Simulation summary

| compound | symmetry | system | method | remark | result | measured |
|---|---|---|---|---|---|---|
| bismuth pentafluoride | I4/m, tetragonal | - | PBE+D3(BJ) | - | c-axis lattice parameter 4.336 Å; density 5.228 g/cm³; average nearest-neighbor distance ⟨d_NN⟩ 2.020 Å; average distance between Bi and its 6 nearest neighbours 2.050 Å | a = 6.581, c = 4.229 Å (diffraction), density 5.55 g/cm³ (298 K) |
| bismuth sulfide | - | 2D sheet | PBE0@PBE | - | E_vac − E_VBM 7.23 eV | - |
| ordered PtGe0.5Si0.5(010) surface | P2_1/m, monoclinic | film 7.4 angstroms in thickness | DFT (PBEsol) | doubtful: it includes the strain energy of another functional's geometry | specific surface energy 1.62 J/m^2 | - |
| rock-salt scandium nitride | Fm-3m, cubic | sulfur atom occupying a nitrogen lattice site, substituted fraction x = 1/16 | SevenNet-l3i5 (machine-learned potential) | - | substitution energy E_sub 0.79 eV | - |
| ordered Sn0.25Si0.25Ge0.5 | P3m1, trigonal | neutral antisite germanium on the tin sublattice (site 2 of 3), 36-atom host supercell | DFT (PBEsol) | - | average nearest-neighbor outward relaxation at the defect site -0.138 Å; maximum displacement of a host atom from its unrelaxed position 0.155 Å | - |
| fluorite CdF2 | Fm-3m | (111) surface, 9.3 Å film | DFT (PBEsol) | - | specific surface energy 0.39 J/m^2 | - |
| zinc-blende cadmium telluride(110) surface | F-43m, cubic | film 11.5 angstroms in thickness | PET-OMAD-S+D3(BJ) (machine-learned potential) | - | specific surface energy 0.48 J/m^2 | - |
| Bi3Se4 | - | phosphorus atom occupying a selenium lattice site (6-fold site) in a sheet, substituted fraction x = 1/16 | DFT (PBE) | doubtful | workfunction 4.60 eV | - |
| Hf4Si4P2ICl | I4mm, tetragonal | - | PET-OMat-S (machine-learned potential) | - | polycrystalline shear modulus in the Voigt-Reuss-Hill approximation 66.86 GPa; Hill-averaged Young's modulus 164.7 GPa; maximum zone-centre phonon frequency ω_max of the modelled cell 348.0 cm⁻¹; formation energy referenced to the P4mm phases of Hf2Si2PI and Hf2Si2PCl 23.23 meV atom⁻¹ | - |
| InGaO3 | R32 | Zr substituting for In, 1 in 8 | DFT (PBE) | - | theoretical max. energy gap near E_F 1.501 eV; theoretical energy gap between occupied and unoccupied states 0.000 eV | undoped InGaO3 (β-Ga2O3 type, C2/m): band gap 3.3 eV (approximate) |
| ordered Al0.5Ga0.5As | Cm, monoclinic | - | SCAN | - | theoretical energy band gap 1.29 eV | - |
| face-centered cubic silver(110) surface | - | film 4.2 angstroms in thickness | DFT-LDA | doubtful | electronic DOS in a window of about ±0.2 eV centered on the Fermi energy 0.318 states/eV per atom | - |